{"formula": "trigonal TiZrHfPb3O9", "sg": "P3m1", "case": "-1% biaxial strain in the (0001) plane", "xc": "r2SCAN", "remark": "doubtful", "d_max from Ti to its first coordination shell [Å]": 2.062}
{"formula": "tetragonal P4As", "sg": "I4/mmm", "xc": "PBE", "volume per atom [Å³ per atom]": 17.9}
{"formula": "rutile molybdenum(IV) oxide", "sg": "P42/mnm", "xc": "LAK", "magnetic moment [μB/atom]": 0.67}
{"formula": "FePtPdNi", "sg": "Pmmm", "case": "-1% uniaxial strain along [001]", "xc": "PBE", "D(E) averaged from about 0.2 eV below to about 0.2 eV above EF [states/eV per atom]": 0.843, "average Fermi velocity [10⁵ m/s]": 3.035, "spin polarization near EF [%]": -57.04, "largest atomic spin magnetic moment [Bohr magnetons]": 3.150, "E_strained − E_unstrained [meV/atom]": 0.734, "axial stress under uniaxial loading (tensile positive) [GPa]": -1.644}
{"formula": "Li2TaNbO6", "sg": "R-3", "xc": "PBEsol", "heat of formation [eV/atom]": -2.68}
{"formula": "orthorhombic distrontium copper trioxide", "sg": "Immm", "xc": "SevenNet-0 (machine-learned potential)", "volume per atom [Å³ per atom]": 14.9, "experiment": "volume 14.54 Å³/atom (diffraction)"}
{"formula": "orthorhombic MoSO6", "sg": "Pmn21", "case": "at 1.5 GPa", "xc": "LDA", "calculated bandgap energy [eV]": 0.00}
{"formula": "cubic intermetallic Ag2CuBi", "sg": "Fm-3m", "case": "at 8 GPa", "xc": "PBEsol", "a-axis lattice constant [Å]": 6.539, "density ρ [g cm⁻³]": 11.60, "mean distance to the closest neighbouring atom [Å]": 2.831, "average distance from the Ag site to its 8 nearest neighbors [Å]": 2.831}
{"formula": "Pt3In3Sn2", "sg": "Pmm2", "xc": "PBE", "D(E) averaged from about 0.2 eV below to about 0.2 eV above EF [states/eV per atom]": 0.341}
{"formula": "In3GaP4", "sg": "R3m", "case": "-2.4% biaxial strain in the (0001) plane, other dimensions held", "xc": "PBEsol", "mean distance to the closest neighbouring atom [Å]": 2.433, "d_min(P–first shell) [Å]": 2.329, "d_max from P to its first coordination shell [Å]": 2.521}
{"formula": "hafnium tin sulfide Hf2SnS6", "case": "ultrathin sheet", "xc": "rev-vdW-DF2", "EA [eV]": 5.62}
{"formula": "orthorhombic magnesium zinc selenide MgZnSe2", "sg": "Pmc21", "xc": "LDA", "heat of formation [eV/atom]": -0.91}